Calculated properties

With DD-r²SCANH, we obtain for C24H12B2N4S4 [P-1] (remark: doubtful: the k-mesh, or the interpolation on it, may be too coarse) a calculated lowest direct bandgap of 1.621 eV.

With DFT-PBEsol, we obtain for cadmium metastannate (CdSnO3) [R-3c] (+2% biaxial strain in (0001), no Poisson relaxation) a calculated lowest direct bandgap of 0.443 eV. When unstrained CdSnO3 (Pnma) is measured, the band gap is 3.0 eV (powder).

Calculations on nitrogen (N) [C2/c] (under 6 GPa) with HSE06+D3 yield a calculated lowest direct bandgap of 9.004 eV and a harmonic mean of the directional hole effective masses of 3.120 m0. When N2 (Pa-3) is measured, the optical gap is 8.5 eV (film, 6 K, VUV absorption).

With hybrid DFT (HSE06), we obtain for Zn2Ag3CuSi2S8 [P1] (+2% uniaxial deformation along [010], cell otherwise fixed) a calculated lowest direct bandgap of 2.487 eV.

With HSE06@PBE, we obtain for calcite-type indium borate [R-3c] (+2% uniaxial deformation along [1-100], cell otherwise fixed) a calculated lowest direct bandgap of 4.854 eV.

Calculations on yttrium sulfide (Y2S3) [Fddd] (-1% (001) biaxial strain) with hybrid DFT (HSE06) yield a calculated lowest direct bandgap of 2.722 eV. Experiment gives unstrained Y2S3 (monoclinic, P21/m) a band gap of 2.58 eV.

Calculations on Hg2ZnMgTe4 [I-42m] (+3% (001) biaxial strain) with hybrid DFT (HSE06) yield a calculated lowest direct bandgap of 1.040 eV, an E_strained − E_unstrained of 8.126 meV/atom and an average of the two in-plane principal stresses (tension taken as positive) of 1.297 GPa.

Calculations on HgLi4P2 [R-3m] with HSE06@PBE yield a calculated lowest direct bandgap of 2.219 eV.

Calculations on C10H12N2 [P21/c] (under 1.5 GPa) with PBEsol+D3(BJ) yield a calculated lowest direct bandgap of 3.861 eV.

Calculations on PbMg2Cl6 [P-31m] with hybrid DFT (HSE06) yield a calculated lowest direct bandgap of 5.274 eV and a median of the optical transition energies of 10.64 eV.

Calculations on C14H12O8S4 [P-1] (-0.5% axial strain in the [001] direction) with r²SCAN+D3(BJ) yield a calculated lowest direct bandgap of 0.934 eV.

Calculations on Ag3K2CsC6 [C2/m] with DD-r²SCANH yield a calculated lowest direct bandgap of 4.982 eV.

With GW (G0W0 from HSE06), we obtain for Ga2Mg3O6 [R3m] (in the unit cell of Mg3In2O6) a calculated lowest direct bandgap of 3.882 eV.

With sX-LDA, we obtain for C2H6Cd [P21/c] (+4.5% [010]/[100] shear strain) a calculated lowest direct bandgap of 4.298 eV.

With GW (G0W0 from r²SCAN), we obtain for silicon tetrafluoride (SiF4) [C2/c] a calculated lowest direct bandgap of 13.21 eV.

With OFR2, we obtain for C6Al2Cl10N2S4 [P-1] a calculated lowest direct bandgap of 0.876 eV.

With hybrid DFT (HSE06), we obtain for MoLi6O6 [R-3] a calculated lowest direct bandgap of 4.269 eV, a harmonic mean of the directional hole effective masses of 2.198 m0, a shear modulus (VRH average) of 42.33 GPa, an E_VRH of 105.6 GPa, an elastic constant C11 of 151.5 GPa and an elastic constant C12 of 48.38 GPa.

With revTPSS, we obtain for Bi2PbTe2Se2 [P2/m] (-1.5% axial strain in the [100] direction) a calculated lowest direct bandgap of 0.414 eV.

With GFN1-xTB (tight binding), we obtain for Zr2NiS4 [Cm] (-4.5% uniaxial strain along [010], other dimensions held) (remark: doubtful: it relaxed to a cell whose proportions differ from the given one's by over 8%) a calculated lowest direct bandgap of 0.341 eV.

With DFT (r2SCAN), we obtain for HfBaSe3 [I4/mcm] a calculated lowest direct bandgap of 1.295 eV.

Calculations on wurtzite cadmium selenide [P63mc] (+2.25% [11-20]/[0001] shear strain) with DFT (r2SCAN) yield a calculated lowest direct bandgap of 1.079 eV. Measurements on unstrained CdSe (α, P63mc) find a band gap of 1.74 eV (298 K).

With DFT (r2SCAN), we obtain for BiScO4 [Cmmm] (remark: doubtful: two programs disagree under PBEsol) a calculated lowest direct bandgap of 0.655 eV.

With DFT (r2SCAN), we obtain for CH3SiNO [Pnma] (+1% biaxial strain in the (001) plane) a calculated lowest direct bandgap of 6.301 eV.

With SG4, we obtain for ordered Sn0.0625Ge0.125Si0.8125 [P-42m] (remark: doubtful: the gap is so narrow that the bands may be crossed or inverted) a calculated lowest direct bandgap of 0.118 eV.